Simulation summary

crystal & space group & method & volume [Å³ per atom] & experiment \\
\hline
LiMnSc4S8 & Cm & r2SCAN meta-GGA & 21.2 & - \\
Ga$_5$Ti$_3$ & Cmcm & r2SCAN meta-GGA & 15.5 & - \\
Cs$_3$IrO$_6$Rb$_2$ & C2/m & r2SCAN meta-GGA & 20.5 & - \\
Br$_{13}$Mo$_6$Na & P$\bar{1}$ & r2SCAN+U+rVV10 & 27.6 & volume = 27.45 Å³/atom (diffraction) \\